DFT results

Formula & Space group & System & Functional & Result & experiment \\
\hline
wurtzite gallium phosphide & P6$_{3}$mc & - & r2SCAN meta-GGA & hole effective mass (harmonic mean over directions) 0.283 m0; Hill shear modulus 57.93 GPa; VRH-averaged elastic modulus E 142.6 GPa; second-order elastic constant C$_{11}$ 173.0 GPa; second-order elastic constant C$_{12}$ 54.37 GPa & GaP (F-43m): shear modulus = 55.3 GPa (isotropic average of measured elastic constants), Young's modulus = 140 GPa; GaP (cubic, F-43m): hole mass = 0.6 m_e \\
CdI2-type magnesium iodide & P-3m1 & (0001)-plane biaxial strain: +1.6% & rVV10 & mean atomic volume 35.3 Å³ per atom & unstrained MgI2 (P-3m1): volume = 34.18 Å³/atom (150 K, diffraction) \\